Calculations on ordered BaGa₀.₅Al₀.₅ [#160] with PBEsol (remark: without LO-TO splitting) yield a highest zone-center phonon of 297 cm-1.
With r2SCAN, we obtain for MgHg2Zn2Se5 [Imm2] (remark: without LO-TO splitting) a highest zone-center phonon of 315 cm-1.
With vdW-DF, we obtain for Pb₃Hg₂S₃Te₂ [#160] a calculated band gap of 0.27 eV.
Calculations on NiCo₃ [#221] (on the lattice of MoCo3) with LDA yield a density of states within about 0.2 eV of the Fermi level of 1.144 states/eV per atom, a mean Fermi velocity of 3.038 10⁵ m/s, a spin polarisation near the Fermi level of -71.50 % and a largest spin moment on one atom of 1.680 μB.
Calculations on Sr₂ZrO₃F₂ [#129] with SevenNet-l3i5 (machine-learned potential) yield a volume of 16.2 Å³/atom.
Calculations on Se₂S [#5] (+1% biaxial strain in the (010) plane) with HSE06+D3 yield a calculated band gap of 2.49 eV.
Calculations on ordered BaAl₀.₅In₁.₅O₄ [#143] with PBEsol yield a volume of 17.8 Å³/atom.
Calculations on K₂HfTeO₆ [#225] with HSE06 yield a calculated band gap of 4.26 eV.
Calculations on CdZn3Te2Se2 [Amm2] with vdW-DF3-opt1 yield a formation energy of -0.48 eV/atom.
With MACE-MPA-0 (machine-learned potential), we obtain for ordered Mo₀.₅W₁.₅Ta [#10] a volume of 16.7 Å³/atom.
With r2SCAN, we obtain for WNbC₂ [#25] a volume of 11.0 Å³/atom.
Calculations on M'-LuTaO₄ (+2.4% biaxial strain in the (100) plane, other dimensions held) with PBEsol yield a static dielectric constant of 27.0. In experiments on unstrained LuTaO4 (M'-type fergusonite, P2/a, P2/c), the static permittivity is 16.2 (ceramic, 300 K, infrared reflectivity fit).
With Stillinger-Weber (force field), we obtain for CdHg₅S₂Se₄ [#1] (-1% biaxial strain in the (001) plane) a volume of 26.7 Å³/atom.
Calculations on Ta₃Fe₃Ni₃Al₂Ga [#44] with HSE06 yield a density of states within about 0.4 eV of the Fermi level of 0.184 states/eV per atom, a spin polarisation near the Fermi level of 55.43 % and a largest spin moment on one atom of 1.721 μB.
With PBEsol, we obtain for SrTeSO₆ [#146] (remark: doubtful) a hole mass (harmonic mean over directions) of 4.290 m_e.
With SOGGA, we obtain for RaAl2Br6 [R3] (remark: doubtful: it includes the strain energy of another functional's geometry) a formation energy of -1.41 eV/atom.
With MS1, we obtain for Mo₆AgNi [#200] a formation energy of 0.25 eV/atom.
Calculations on ScAu [#129] with HSE06 yield a calculated band gap of 0.00 eV. In the lab, ScAu (CsCl type, Pm-3m) shows a band gap of 0 eV (a metal, no gap).
Calculations on TaZnGaGe [I-4m2] with HSE06 yield a volume of 15.7 Å³/atom.
Calculations on ordered In₀.₅Al₀.₅N [#160] (-0.8% biaxial strain in the (10-10) plane) with PET-OMat-S (machine-learned potential) yield a mean lattice thermal conductivity at 300 K of 78.94 W/(m K), a lattice thermal conductivity across the c axis at 300 K of 85.40 W/(m K), a lattice thermal conductivity along the c axis at 300 K of 66.03 W/(m K) and a mean lattice thermal conductivity at 300 K with a single isotope of each element of 79.92 W/(m K).
With HSE06, we obtain for wurtzite BeO [P63mc] (+3.6% uniaxial strain along [1-100]) a calculated band gap of 9.21 eV. Measurements on unstrained BeO (P63mc) find a band gap of 10.6 eV.
With LDA, we obtain for Mg6Ir2Au [P-3m1] a formation energy of -0.35 eV/atom.
Calculations on BeZn₂S₂Se [#156] with GW (G0W0 from HSE06) yield a calculated band gap of 3.73 eV.
Calculations on HgIn2SeTe3 [P1] with r2SCAN yield a calculated smallest direct gap of 0.934 eV.
With HSE06+D3, we obtain for B2Cl3I3 [P-6] (at 1.5 GPa) a change in volume of -20.64 %.
Calculations on CaNb₂O₆ [#12] (-1% biaxial strain in the (001) plane) with r2SCAN yield a calculated band gap of 4.23 eV.
Calculations on BeZnTe₂ [#160] (+2.4% biaxial strain in the (0001) plane, other dimensions held) with r2SCAN0 yield a calculated band gap of 3.65 eV.
Calculations on YNbO₄ [#12] with GAM (remark: doubtful: it includes the strain energy of another functional's geometry) yield a formation energy of -2.71 eV/atom.
Calculations on K2CaMgP2 [P-4m2] with TASK yield a calculated band gap of 3.58 eV.
Calculations on Hf₂TaVS₄Se₄ [#12] with vdW-DF (remark: doubtful: it includes the strain energy of another functional's geometry) yield a formation energy of -1.24 eV/atom.
Calculations on η-AuSn4 [Ccce] (+0.8% uniaxial strain along [100]) with r2SCAN+SOC yield a volume of 25.5 Å³/atom. Measurements on unstrained AuSn4 (Aea2) find a volume of 24.84 Å³/atom (diffraction).
Calculations on Ta₂IrAl₃ [#194] with r2SCAN yield a formation energy of -0.65 eV/atom.